{"compound": "GaNb4S8", "space_group": "F-43m", "method": "r2SCAN meta-GGA", "lattice constant a [angstrom]": 10.036, "measured": "a = 9.985 Å (293 K, diffraction)"}
{"compound": "Nb3Se5Cl7", "space_group": "P21/m", "method": "DFT (PBE)", "remark": "it relaxed far from the starting structure", "lattice constant a [angstrom]": 9.138, "β [deg]": 106.21}
{"compound": "A15 Mo3Al", "space_group": "Pm-3n", "method": "vdW-DF2", "lattice constant a [angstrom]": 5.058, "measured": "a = 4.95 Å (A15)"}
{"compound": "AuTeI", "space_group": "P21/c, No. 14", "method": "vdW-DF2", "lattice constant a [angstrom]": 7.668, "b-axis length [angstrom]": 8.162, "c-axis lattice parameter [angstrom]": 7.645, "β [deg]": 107.05, "measured": "a = 7.313, b = 7.624, c = 7.255 Å (crystal structure determination, on the paper's own axes)"}
{"compound": "CdSiO3", "space_group": "P21/c", "method": "optB88-vdW", "lattice constant a [angstrom]": 7.011, "b-axis length [angstrom]": 7.329, "c-axis lattice parameter [angstrom]": 15.176, "β [deg]": 94.69, "measured": "a = 6.946, b = 7.256, c = 15.07 Å (on the paper's own axes)"}
{"compound": "CaZn2N2", "space_group": "P-3m1, No. 164", "method": "r2SCAN meta-GGA", "lattice constant a [angstrom]": 3.445, "c-axis lattice parameter [angstrom]": 5.976, "measured": "a = 3.464, c = 6.01 Å (powder X-ray diffraction)"}
{"compound": "AlB2-type yttrium diboride", "space_group": "P6/mmm, No. 191", "method": "revPBE", "lattice constant a [angstrom]": 3.310, "c-axis lattice parameter [angstrom]": 3.878, "measured": "a = 3.304, c = 3.846 Å (AlB2 type)"}
{"compound": "X2-yttrium oxyorthosilicate", "method": "r2SCAN0", "lattice constant a [angstrom]": 14.368, "b-axis length [angstrom]": 6.711, "c-axis lattice parameter [angstrom]": 10.391, "β [deg]": 122.22, "measured": "a = 14.406, b = 6.728, c = 10.421 Å (diffraction, on the paper's own axes)"}
{"compound": "bismuth copper selenium oxide", "space_group": "P4/nmm, No. 129", "method": "LAK", "lattice constant a [angstrom]": 3.981, "c-axis lattice parameter [angstrom]": 9.301, "measured": "a = 3.921, c = 8.913 Å (298 K)"}
{"compound": "Cs2AgF4", "space_group": "Cmce, No. 64", "method": "PBE0", "lattice constant a [angstrom]": 14.248, "b-axis length [angstrom]": 6.589, "c-axis lattice parameter [angstrom]": 6.589}
{"compound": "nickel hexathiohypodiphosphate", "space_group": "C2/m, No. 12", "method": "DFT (PBE)", "lattice constant a [angstrom]": 5.830, "b-axis length [angstrom]": 10.093, "c-axis lattice parameter [angstrom]": 7.640, "β [deg]": 105.58, "measured": "a = 5.812 Å (on the paper's own axes)"}
{"compound": "B3 beryllium monosulfide", "method": "OFR2", "lattice constant a [angstrom]": 4.864, "measured": "a = 4.865 Å (sphalerite, 298 K)"}